Computed values

Formula  Symmetry  System  Functional  Remark  Result  observed
Mg<sub>2</sub>NiO<sub>3</sub> (magnesium nickel oxide)  P-3m1  -  DFT (PBEsol)  -  calculated widest gap near the Fermi level 1.246 eV; calculated gap between filled and empty levels 1.246 eV  -
In<sub>4</sub>Ga<sub>2</sub>P<sub>5</sub>As  Cm  neutral In vacancy (site 1 of 4), calculated in a cell of 36 atoms  hybrid DFT (HSE06)  doubtful: the moment doesn't fit the electron count, so bands are partly filled on this k-mesh  calculated widest gap near the Fermi level 0.488 eV; calculated gap between filled and empty levels 0.000 eV; net spin moment of the cell 1.999 μB; largest spin moment on one atom 0.341 μB  -
HfSnO4  Pmmm  Cl substituting for O (next to 1 Hf and 2 Sn), 6.25% Cl  TASK  -  calculated widest gap near the Fermi level 2.951 eV; calculated gap between filled and empty levels 0.000 eV  -
arsenic triselenide  C2/m  -  PBEsol+SOC  -  calculated widest gap near the Fermi level 0.589 eV; calculated gap between filled and empty levels 0.589 eV  As2Se3 (amorphous): optical gap = 1.76 eV (298 K, Tauc gap)
strontium orthostannate  P4<sub>2</sub>/ncm  substitutional Se on the O site (site 1 of 3), 1-in-16 replacement  GW (G0W0 from PBEsol)  -  calculated widest gap near the Fermi level 3.184 eV; calculated gap between filled and empty levels 3.184 eV  undoped Sr2SnO4 (Cmce): optical gap = 4.6 eV (roughly, at an unstated temperature, by optical absorption)
SrCu<sub>2</sub>GeS<sub>4</sub>  P3<sub>2</sub>21  neutral S vacancy (site 1 of 2), calculated in a cell of 24 atoms  DD-r2SCANH  -  calculated widest gap near the Fermi level 2.155 eV; calculated gap between filled and empty levels 2.155 eV  undoped SrCu2GeS4 (trigonal): band gap = 2.8 eV
potassium tantalate  Pm-3m  substitutional Zr on the Ta site, 1-in-8 replacement  r2SCAN+D3(BJ)  -  calculated widest gap near the Fermi level 2.602 eV; calculated gap between filled and empty levels 0.000 eV  undoped KTaO3 (Pm-3m): band gap = 3.6 eV (powder, diffuse reflectance absorption spectroscopy)
ScIn<sub>2</sub>Ga<sub>2</sub>N<sub>5</sub> (scandium indium gallium nitride)  Cm  substitutional Al on the In site (site 2 of 2), 1-in-6 replacement  PBE0+SOC  -  calculated widest gap near the Fermi level 3.145 eV; calculated gap between filled and empty levels 3.145 eV  -
Cu2ZnSnSe4  I-42m  Hf substituting for Sn, 1 in 5  r2SCAN+D3(BJ)  -  calculated widest gap near the Fermi level 0.280 eV; calculated gap between filled and empty levels 0.280 eV  undoped Cu2ZnSnSe4 (I-4): band gap = 1.05 eV (single crystal, electrolyte electroreflectance)
RhAsS  Pca2<sub>1</sub>  -  EV93  -  calculated widest gap near the Fermi level 1.210 eV; calculated gap between filled and empty levels 1.210 eV  RhAsS (phase not stated): band gap = 1.2 eV
HfSn<sub>2</sub>S<sub>2</sub>Se<sub>4</sub>  P3m1  -  HSE06+D3(BJ)  -  calculated widest gap near the Fermi level 1.310 eV; calculated gap between filled and empty levels 1.310 eV  -
K<sub>5</sub>AuCl<sub>4</sub> (potassium gold chloride)  C2/m  substitutional Ba on the K site (next to 6 Cl), 1-in-25 replacement  PBEsol+D3  -  calculated widest gap near the Fermi level 3.171 eV; calculated gap between filled and empty levels 0.000 eV  -
La<sub>4</sub>Zr<sub>3</sub>O<sub>12</sub> (lanthanum zirconium oxide)  R-3  neutral La on the Zr site (site 2 of 2), calculated in a cell of 38 atoms  hybrid DFT (HSE06)  -  calculated widest gap near the Fermi level 4.384 eV; calculated gap between filled and empty levels 0.000 eV; net spin moment of the cell 1 μB; largest spin moment on one atom 0.276 μB  -
θ-alumina  -  substitutional W on the Al site (4-fold site), 1-in-12 replacement  hybrid DFT (HSE06)  -  calculated widest gap near the Fermi level 2.480 eV; calculated gap between filled and empty levels 2.341 eV; net spin moment of the cell 3 μB  undoped Al2O3 (θ, C2/m): band gap = 7.4 eV
InGaBP<sub>3</sub>  Cm  -  vdW-DF2  -  calculated widest gap near the Fermi level 0.695 eV; calculated gap between filled and empty levels 0.695 eV  -
LaBiO3  P21/c  neutral O interstitial, 40-atom cell  hybrid DFT (HSE06)  -  calculated widest gap near the Fermi level 2.630 eV; calculated gap between filled and empty levels 0.596 eV  -
In<sub>3</sub>P<sub>2</sub>As  P1  substitutional Si on the P site (site 1 of 3), 1-in-12 replacement  hybrid DFT (HSE06)  -  calculated widest gap near the Fermi level 0.880 eV; calculated gap between filled and empty levels 0.000 eV  -
orthorhombic cadmium stannate  -  substitutional P on the O site (5-fold site), 1-in-16 replacement  hybrid DFT (HSE06)  -  calculated widest gap near the Fermi level 0.402 eV; calculated gap between filled and empty levels 0.000 eV  -
NaSrLaF<sub>6</sub> (sodium strontium lanthanum fluoride)  P3  neutral H at an interstitial site, calculated in a cell of 27 atoms  PBEsol0  -  calculated widest gap near the Fermi level 6.104 eV; calculated gap between filled and empty levels 6.104 eV; net spin moment of the cell 1 μB; largest spin moment on one atom 0.764 μB  -
TiS3  P21/m  Ni substituting for S (site 3 of 3), 1 in 24  DD-r2SCANH  -  calculated widest gap near the Fermi level 1.316 eV; calculated gap between filled and empty levels 1.316 eV  undoped TiS3 (P21/m): band gap = 1.3 eV
cubic indium nitride  -  substitutional Te on the In site, 1-in-16 replacement  hybrid DFT (HSE06)  -  calculated widest gap near the Fermi level 0.879 eV; calculated gap between filled and empty levels 0.000 eV  undoped InN (zincblende, F-43m): band gap = 0.61 eV (direct)
Sc<sub>3</sub>In<sub>3</sub>TiSe<sub>8</sub> (scandium indium titanium selenide)  R-3m  -  CAM-B3LYP  doubtful  calculated widest gap near the Fermi level 2.636 eV; calculated gap between filled and empty levels 2.636 eV  -
Y<sub>2</sub>I<sub>3</sub> (yttrium iodide)  C2/m  -  HSE06+D3(BJ)  -  calculated widest gap near the Fermi level 0.957 eV; calculated gap between filled and empty levels 0.957 eV  -
copper(I) tetrabromoaluminate  P-42c  -  hybrid DFT (HSE06)  -  calculated widest gap near the Fermi level 3.950 eV; calculated gap between filled and empty levels 3.950 eV  optical gap = 4.39 eV (powder, diffuse reflectance onset)